{"compound": "ilmenite-type sodium metaniobate", "measured": "NaNbO3 (Pbcm): optical gap = 3.5 eV (at an unstated temperature, by electron energy-loss spectroscopy, on a polycrystal)", "method": "HSE06@PBE", "calculated energy band gap [eV]": 6.05}
{"compound": "In3GaSe3S", "space_group": "P3m1", "system": "at 4 GPa", "method": "HSEsol", "calculated energy band gap [eV]": 1.38}
{"compound": "Fe₂CoPt", "space_group": "Pmmm", "method": "TPSS", "calculated energy band gap [eV]": 0.00}
{"compound": "ScGeSbTe4", "space_group": "I-4m2", "method": "PBE", "calculated energy band gap [eV]": 0.00}
{"compound": "La₄Mn₃CoSi₄", "space_group": "Pmm2", "method": "PBEsol", "calculated energy band gap [eV]": 0.00}
{"compound": "W5Mo2", "space_group": "I4/mmm", "system": "-1.2% biaxial strain in the (001) plane", "method": "PBE", "calculated energy band gap [eV]": 0.00}
{"compound": "Ca₃Ag₃SbPAs", "space_group": "P6̄", "method": "PBEsol", "calculated energy band gap [eV]": 0.00}
{"compound": "PdNi₃Ge₂Si₂", "space_group": "Pm", "system": "+0.8% biaxial strain in the (100) plane", "method": "r2SCAN", "calculated energy band gap [eV]": 0.00}
{"compound": "LiMnVF₆", "space_group": "P4₂nm", "system": "-1.5% biaxial strain in the (110) plane", "method": "r2SCAN", "calculated energy band gap [eV]": 0.00}
{"compound": "bismuth selenide chloride", "space_group": "Pnma", "system": "on the lattice of BiSCl", "method": "PBE0@PBE", "calculated energy band gap [eV]": 2.41}
{"compound": "ordered Mg₀.₂₅Zn₀.₇₅O", "space_group": "P3m1", "system": "-1% uniaxial strain along [0001]", "measured": "Mg0.25Zn0.75O (alloy, P63mc): band gap = 3.83 eV (film, optical absorption)", "method": "LDA", "calculated energy band gap [eV]": 1.11}
{"compound": "In₅Cl₉", "space_group": "R3̄c", "system": "+2.4% biaxial strain in the (0001) plane, other dimensions held", "method": "HSE06", "calculated energy band gap [eV]": 3.75}